Simulation summary

Ga6SbBi5 [Pmm2], +2.4% [100] uniaxial strain
functional: MACE-MPA-0 (machine-learned potential)
average volume per atom: 32.4 Å³/atom

KNbO3 [Amm2]
functional: MACE-MPA-0 (machine-learned potential)
average volume per atom: 13.7 Å³/atom
lab value: volume 12.94 Å³/atom (diffraction)

ordered GeZr0.5Ti0.5O3 [Fm-3m]
functional: PBE
average volume per atom: 12.8 Å³/atom

Au5Sb [R32], -0.8% (0001) biaxial strain
functional: PET-OMat-S (machine-learned potential)
average volume per atom: 19.1 Å³/atom

LaZn5 [P6/mmm], -1.6% (0001) biaxial strain
functional: SevenNet-0 (machine-learned potential)
strain energy per atom: 2.846 meV per atom
mean in-plane stress σ_∥ (positive = tensile): -1.569 GPa

ordered Zr0.25Ti0.75O2 [C222], +0.5% [010] uniaxial strain
functional: PBE
largest Ti–ligand distance in the first coordination shell: 2.092 Å
average transverse strain: -0.150 %

TiN
functional: LDA
average volume per atom: 9.1 Å³/atom
lab value: volume 9.51 Å³/atom (diffraction)

FeSi-type OsSi [P213], -2% biaxial strain in the (111) plane
functional: MACE-MPA-0 (machine-learned potential)
remark: without LO-TO splitting
highest optical phonon frequency at Γ: 435 cm-1

GdLuO3 [P3m1]
functional: PBE
reciprocal of the direction-averaged inverse hole effective mass: 0.899 m₀
Hill shear modulus: 35.61 GPa
Hill Young's modulus E_H: 98.56 GPa
elastic stiffness constant C11: 240.4 GPa
elastic stiffness constant C12: 144.3 GPa
elastic stiffness constant C13: 93.17 GPa

Ni4TiSiO8 [F-43m], -0.8% [001] uniaxial strain
functional: PBEsol
average volume per atom: 9.6 Å³/atom

Pt7Sb [Fm-3m]
functional: PET-OMat-S (machine-learned potential)
average volume per atom: 16.2 Å³/atom

HfO2 [Pca21]
functional: PBE0@PBE
calculated E_g (direct): 7.184 eV
lab value: HfO2 (monoclinic, P21/c): smallest direct gap 5.61 eV (powder, 300 K, diffuse reflectance)

NbW2Si6 [Fmmm], -1% [001] uniaxial strain
functional: PBEsol
average volume per atom: 13.6 Å³/atom

ordered In0.5Al1.5O3 [R3], +1.5% (10-10) biaxial strain
functional: MACE-MPA-0 (machine-learned potential)
average volume per atom: 9.9 Å³/atom

PbSrHf2O6 [Pmm2]
functional: SevenNet-l3i5+D3(BJ) (machine-learned potential)
Hill shear modulus: 73.31 GPa
Hill Young's modulus E_H: 189.4 GPa
structural energy difference relative to the P4/mmm form: -12.57 meV per atom
polycrystalline Poisson's ratio ν (Hill average): 0.292
aggregate compressional wave velocity V_P: 5.337 km/s
S-wave velocity of the polycrystalline material: 2.892 km/s

Al2GeSiO7 [Cm]
functional: PBEsol
average volume per atom: 10.5 Å³/atom

Fe2Ni [C2/m], -0.5% biaxial strain in the (001) plane
functional: PBEsol
magnetization M: 1.77 μB/atom

TiWO5 [Pm], under 5 GPa
functional: PBEsol
lattice parameter a: 6.076 Å
unit cell dimension b: 3.684 Å
cell length c: 7.206 Å
mass per unit volume: 6.424 g/cm3
mean nearest-neighbour (NN) spacing: 1.854 Å
shortest center-to-vertex distance in the W coordination polyhedron: 1.777 Å

Pb2Hg3SeTe4 [Imm2]
functional: HSE06
calculated energy gap: 0.94 eV

ordered W0.25Mo0.75S1.5Se0.5 [P3m1], (0001)-plane biaxial strain: +3%, cell clamped out of plane
functional: PET-OMAD-S+D3(BJ) (machine-learned potential)
strain energy per atom: 26.78 meV per atom
mean in-plane stress σ_∥ (positive = tensile): 7.975 GPa

ordered Hf0.5Zr0.5O2 [R-3m]
functional: PBEsol
formation enthalpy: -3.57 eV atom⁻¹

TaWS2Se2 [P3m1], +0.5% (0001) biaxial strain
functional: r2SCAN+rVV10
remark: doubtful
average DOS within approximately ±0.4 eV of the Fermi level: 0.326 states/eV per atom

P, two-dimensional structure
functional: MS2
lowest optical-branch frequency at the BZ center (negative for an imaginary mode): 148.9 cm-1

MoSSe [P-6m2], -2.25% biaxial strain in the (0001) plane
functional: PBE+D3(BJ)
strain energy per atom: 15.88 meV per atom
mean in-plane stress σ_∥ (positive = tensile): -6.148 GPa

SnSi7 [Cm], +3% uniaxial strain along [100]
functional: r2SCAN
largest Sn–ligand distance in the first coordination shell: 2.580 Å
average transverse strain: -0.645 %

Si3C2Ge [Cm]
functional: PBE
remark: doubtful: it includes the strain energy of another functional's geometry
formation enthalpy: 0.50 eV atom⁻¹

Hg3SeTe2 [P3m1], -3.6% [0001] uniaxial strain
functional: PBEsol
strain energy per atom: 7.390 meV per atom
longitudinal stress in uniaxial tension (+) or compression (−): -1.862 GPa

Li2Zr2MnF14 [C2/m]
functional: PBE+U
magnetization M: 0.17 μB/atom

Ga4Al2N3P3 [P3m1], under 3 GPa
functional: LDA
average volume per atom: 14.7 Å³/atom

2H-CuInO2, -2.4% (0001) biaxial strain
functional: r2SCAN+rVV10
remark: without LO-TO splitting
highest optical phonon frequency at Γ: 740 cm-1
lab value: unstrained CuInO2 (3-layer polytype, R-3m): highest zone-centre phonon 678 cm⁻¹ (powder, Raman)

CaHfO2F2 [R3m]
functional: SevenNet-0 (machine-learned potential)
average volume per atom: 12.5 Å³/atom

Sr2BiTaO6 [Amm2], +1% (010) biaxial strain
functional: PBEsol
average volume per atom: 16.6 Å³/atom